First-principles data

## hexagonal TiNbAlC (P6<sub>3</sub>mc, No. 186)
DFT-PBEsol results
density of states within about 0.4 eV of the Fermi energy: 0.351 states/eV per atom
ΔE relative to the P-3m1 ordered structure (0% unlike pairs): -19.92 meV/atom

## monoclinic Mg<sub>5</sub>HgO<sub>6</sub> (C2/m, No. 12)
MACE-MPA-0 (machine-learned potential) results
E<sub>f</sub>: -2.34 eV per atom

## CuAu-ordered CuInS<sub>2</sub>
GW (G₀W₀@HSE06) results
strong-absorption edge at α = 10 × 10⁴ cm⁻¹: 2.397 eV
reflectance R at λ = 589 nm: 23.32 %
real part of the complex refractive index at 589 nm: 2.817
k (589 nm): 0.354
real part of the complex refractive index at 193 nm: 2.536
k (193 nm): 1.469
measured: CuInS2 (chalcopyrite, I-42d): refractive index 2.6

## trigonal Mo<sub>2</sub>Si (P-31m, No. 162)
LAK results
remark: doubtful: it includes the strain energy of another functional's geometry
E<sub>f</sub>: 0.28 eV per atom

## trigonal CsHgTlCl<sub>6</sub> (P312, No. 149)
HSE12s results
remark: doubtful
directionally averaged hole effective mass (harmonic mean): 4.673 m_0

## orthorhombic TiVGe<sub>2</sub> (Pmm2, No. 25), biaxial ε<sub>∥</sub> = -3%, (100) plane
LAK results
density of states within about 0.2 eV of the Fermi energy: 0.672 states/eV per atom
⟨v<sub>F</sub>⟩: 3.608 10⁵ m/s

## In3Ag2Co2Sb3 (P3m1), -1.2% uniaxial strain along [1-100]
DFT-HSE06 results
density of states within about 0.2 eV of the Fermi energy: 0.369 states/eV per atom
energy relative to the unstrained structure: 0.435 meV/atom
σ<sub>uniaxial</sub> (tensile > 0): -0.611 GPa

## orthorhombic ZrZnPbAl (Pmmm, No. 47)
DFT-PBEsol results
remark: without LO-TO splitting
highest phonon wavenumber at q = 0 (without LO–TO splitting): 282 cm-1

## hexagonal La<sub>2</sub>O<sub>3</sub>, biaxial ε<sub>∥</sub> = -1%, (11-20) plane
PET-OMat-S (machine-learned potential) results
V/N: 16.4 Å3/atom
measured: unstrained La2O3 (Ia-3): volume 18.62 Å³/atom (diffraction)

## tetragonal Nb<sub>7</sub>Mo (P4/mmm, No. 123)
r2SCAN+SOC results
V/N: 17.7 Å3/atom

## orthorhombic Cu<sub>6</sub>BiSbSe<sub>8</sub> (Amm2, No. 38), biaxial ε<sub>∥</sub> = +3.6%, (001) plane
DFT-PBEsol results
energy relative to the unstrained structure: 8.730 meV/atom
mean in-plane stress σ<sub>∥</sub> (positive = tensile): 1.658 GPa

## rhombohedral Ga<sub>7</sub>N<sub>3</sub>As<sub>4</sub> (R3m, No. 160)
r2SCAN+SOC results
density of states within about 0.4 eV of the Fermi energy: 0.056 states/eV per atom

## GeSb6S10 (R-3m), -1.5% biaxial strain in the (0001) plane
DFT-HSE06 results
calculated band gap E<sub>g</sub>: 0.80 eV

## orthorhombic CoPd<sub>5</sub> (Cmmm, No. 65), under 5 GPa
DFT-r2SCAN results
remark: doubtful
density of states within about 0.2 eV of the Fermi energy: 0.955 states/eV per atom
spin polarization around the Fermi energy: -47.43 %

## orthorhombic CaZnO<sub>2</sub> (Pmmn, No. 59), biaxial ε<sub>∥</sub> = -1.2%, (001) plane
PET-OMAD-S (machine-learned potential) results
energy relative to the unstrained structure: 2.924 meV/atom
mean in-plane stress σ<sub>∥</sub> (positive = tensile): -3.440 GPa

## monoclinic Ta<sub>2</sub>Al<sub>3</sub> (C2/m, No. 12)
DFT-PBEsol results
density of states within about 0.2 eV of the Fermi energy: 0.441 states/eV per atom

## orthorhombic Zr<sub>4</sub>N<sub>3</sub>O (Cmmm, No. 65)
DFT-HSE06 results
density of states within about 0.2 eV of the Fermi energy: 0.285 states/eV per atom

## rhombohedral Mn<sub>2</sub>S<sub>3</sub> (R-3c, No. 167), under 1.5 GPa
DFT-PBEsol results
density of states within about 0.2 eV of the Fermi energy: 0.570 states/eV per atom
largest single-site spin moment (m<sub>max</sub>): 1.984 μB

## trigonal PbHg<sub>2</sub>S<sub>3</sub> (P3m1, No. 156), in the PbCd<sub>2</sub>S<sub>3</sub> lattice
DFT-PBEsol results
calculated band gap E<sub>g</sub>: 0.49 eV

## triclinic Au<sub>2</sub>HgSiSeTe<sub>3</sub> (P1, No. 1)
PET-OMAD-S (machine-learned potential) results
G<sub>H</sub>: 7.15 GPa
E<sub>VRH</sub>: 19.37 GPa
VRH Poisson's ratio: 0.355
longitudinal wave speed c<sub>L</sub> in a polycrystal: 2.024 km/s
polycrystalline shear wave velocity: 0.959 km/s
Θ<sub>D</sub> (elastic): 104.6 K

## tetragonal CdPb<sub>4</sub>S<sub>5</sub> (I4/mmm, No. 139)
HSEsol results
calculated direct band gap: 1.303 eV
directionally averaged hole effective mass (harmonic mean): 0.239 m_0

## hexagonal Na<sub>2</sub>Zn<sub>2</sub>GeSn (P-6m2, No. 187)
DFT (LDA) results
calculated band gap E<sub>g</sub>: 0.00 eV

## orthorhombic Ta<sub>3</sub>O<sub>8</sub> (Pmma, No. 51), +1.5% axial strain along [010] at fixed cross-section
DFT-HSE06 results
calculated band gap E<sub>g</sub>: 0.00 eV

## SrCa2YTe4 (P2/m)
DFT-HSE06 results
Θ<sub>D</sub> (elastic): 241.0 K

## tetragonal Hf<sub>3</sub>ZrO<sub>8</sub> (P-4m2, No. 115), biaxial ε<sub>∥</sub> = -1%, (110) plane
DFT-PBEsol results
static ε<sub>r</sub>: 45.6

## Sr2LaRuO6 (P-1)
DFT-HSE06 results
largest single-site spin moment (m<sub>max</sub>): 2.226 μB

## CoNi3GeSi3 (R3), -1.5% biaxial strain in the (0001) plane
DFT-HSE06 results
density of states within about 0.2 eV of the Fermi energy: 0.191 states/eV per atom
energy relative to the unstrained structure: 5.370 meV/atom
mean in-plane stress σ<sub>∥</sub> (positive = tensile): -4.948 GPa

## rhombohedral MoPt<sub>3</sub> (R-3m, No. 166)
EAM (force field) results
G<sub>H</sub>: 45.17 GPa
E<sub>VRH</sub>: 127.3 GPa
c<sub>11</sub>: 318.1 GPa
c<sub>12</sub>: 202.6 GPa
c<sub>13</sub>: 183.3 GPa
c<sub>33</sub>: 324.3 GPa

## tetragonal AgCu<sub>2</sub>Cl<sub>4</sub> (P-42m, No. 111)
DFT-r2SCAN results
remark: doubtful: the average over energy may be far from the value at the Fermi level itself, and can even change the other way
density of states within about 0.2 eV of the Fermi energy: 1.098 states/eV per atom

## Nb2WSi3C6 (P3m1)
DFT (LDA) results
remark: doubtful: it includes the strain energy of another functional's geometry
E<sub>f</sub>: 0.15 eV per atom

## tetragonal Cr<sub>5</sub>B<sub>3</sub> (I4/mcm, No. 140), sheared by +3.38% between the [001] and [100] axes
PET-MAD-S 1.6 (machine-learned potential) results
energy relative to the unstrained structure: 6.435 meV/atom
shearing stress: 6.797 GPa

## tetragonal Co<sub>4</sub>Ni<sub>4</sub>N (I4/mmm, No. 139)
DFT-PBEsol results
cell parameter a: 4.987 Å
c lattice constant: 7.196 Å
density: 8.991 g/cm^3
average distance from each atom to its closest neighbor: 1.988 Å
distance from nickel to the closest atom in its first coordination shell: 1.865 Å
largest Ni–ligand distance in the first coordination shell: 2.520 Å